Compound  Space group  System  Functional  Remark  Volume [A^3/atom]  experiment
carborundum (SiC)  #156  -  GFN1-xTB (tight binding)  doubtful: it relaxed to a cell whose proportions differ from the given one's by over 8%  12.0  SiC (R3m): volume 10.36 Å³/atom (diffraction)
Ti3C2Ge MAX phase  -  -  r2SCAN meta-GGA  -  12.3  -
WCrRu2N4  #156  -  GGA-PBEsol  not the ground state  9.6  -
Au5Ag2  #166  (0001) biaxial strain, ε = -1.5%  PET-OMAD-S (machine-learned potential)  -  16.6  -
Ni3Fe  #166  -3.6% strain applied along the [0001] axis  EAM (force field)  -  10.8  unstrained Ni3Fe (Pm-3m): volume 11.14 Å³/atom (diffraction)
quartz-type gallium(III) phosphate  -  (0001) biaxial strain, ε = -1.5%  GGA-PBE  -  13.3  unstrained GaPO4 (P3121): volume 12.74 Å³/atom (293 K, diffraction)
elemental selenium (Se)  #152  (0001) biaxial strain, ε = +1%  PBE+D3(BJ)  -  24.7  unstrained Se (P3121): volume 26.10 Å³/atom (diffraction)
tungsten(VI) sulfide (WS3)  #74  -  PET-OMAD-S (machine-learned potential)  -  18.9  -
hexagonal nickel monoantimonide  -  (0001) biaxial strain, ε = -1.5%  PET-OMat-S (machine-learned potential)  -  17.3  unstrained NiSb (P63/mmc): volume 17.22 Å³/atom (diffraction)
AlInGa2Sb4  #115  (100) biaxial strain, ε = -0.5%  AM05  -  30.5  -
HfTa2NbC4  #65  -  GGA-PBE  -  11.5  -
CoCuAl  Imma  at 4 GPa  EAM (force field)  -  13.3  -
YScNb2O8  #1  -1% strain applied along the [010] axis  MACE-MPA-0 (machine-learned potential)  -  11.9  -
LaZn  #221  -  GGA-PBEsol  -  25.1  volume 26.37 Å³/atom (diffraction)
TiSiO4  Cmmm  -2% biaxial strain in the (001) plane  MACE-MPA-0+D3(BJ) (machine-learned potential)  -  8.9  -
CdSc2O4  Fd-3m  -  PW91  -  13.2  -
WMo  Cmme  -  vdW-DF-cx  -  15.7  -
Cd2Zn2S3Te  #156  -  DFT-LDA  -  22.9  -
ordered Ga0.5Al0.5P  #115  -  RPBE  -  21.6  -
W2Mo5N7  P-6m2  -  r2SCAN meta-GGA  -  10.2  -
AlIn2GaO6  R3  -  DFT-LDA  -  10.6  -
HfTiTe4  P-4m2  -  GGA-PBEsol  -  27.6  -
Mg3CdZn2O6  P3m1  +1% uniaxial strain along [11-20]  GGA-PBE  -  13.0  -
ordered MoS0.5Se1.5  #156  (0001) biaxial strain, ε = +1.5%  PBE+D3(BJ)  -  19.6  -